Simulation summary

TlTaS3 (Pnma); r²SCAN+rVV10; atomic volume: 23.0 Å³ per atom [lab value: volume 22.97 Å³/atom (diffraction)]
CdBr2Cl3 (P1); r²SCAN+rVV10; atomic volume: 27.9 Å³ per atom
A15 V3Pt (Pm-3n); DFT (r2SCAN); atomic volume: 13.8 Å³ per atom [lab value: volume 13.89 Å³/atom (diffraction)]
Mn3SiBi2 (P-1); r²SCAN+rVV10; atomic volume: 20.1 Å³ per atom
Ti2Si2O7 (P-1); r²SCAN+U; atomic volume: 11.1 Å³ per atom
YW2O6 (C2/m); r²SCAN+U; atomic volume: 13.4 Å³ per atom
MgSb2SiTe6 (P-1); r²SCAN+rVV10; atomic volume: 31.2 Å³ per atom
Ac4Ni3Pt2Hf5Ge4As2F10 (R3m); hybrid DFT (HSE06); atomic volume: 17.1 Å³ per atom
MnMoN (P4/nmm); DFT (r2SCAN); atomic volume: 11.2 Å³ per atom
Ca7B2 (P2/m); DFT (r2SCAN); atomic volume: 33.5 Å³ per atom
lammerite (copper(II) arsenate) (P2_1/c); r²SCAN+U; atomic volume: 11.1 Å³ per atom [lab value: volume 11.85 Å³/atom (diffraction)]
Ti5Fe3C (P4/mmm); DFT (PBEsol); atomic volume: 12.5 Å³ per atom
Ru2AgP3 (P2_1/m); r²SCAN+rVV10; atomic volume: 14.8 Å³ per atom
LuNi3H (Pm-3m); DFT (r2SCAN); atomic volume: 11.0 Å³ per atom
Na2TiO2S (Cmcm); r²SCAN+rVV10; atomic volume: 16.4 Å³ per atom
Sn5Ge4 (I-4m2); DFT (r2SCAN); atomic volume: 29.5 Å³ per atom
AgSbTeO6 (Imma); r²SCANh; atomic volume: 14.5 Å³ per atom
BiSc2F3 (P2/m); r²SCAN+rVV10; atomic volume: 19.4 Å³ per atom
Sc4Se5 (C2/c); r²SCAN+rVV10; atomic volume: 21.9 Å³ per atom
AlGe3N5 (Cm); DFT (r2SCAN); atomic volume: 12.0 Å³ per atom
K2VMnH6 (Fm-3m); DFT (r2SCAN); atomic volume: 12.1 Å³ per atom
K4LiSn2N3 (P1); DFT (r2SCAN); atomic volume: 29.3 Å³ per atom
CuV2S4 (Cm); DFT (r2SCAN); atomic volume: 17.6 Å³ per atom
Fe3Zn3As4 (Pmmn); r²SCAN+rVV10; atomic volume: 18.5 Å³ per atom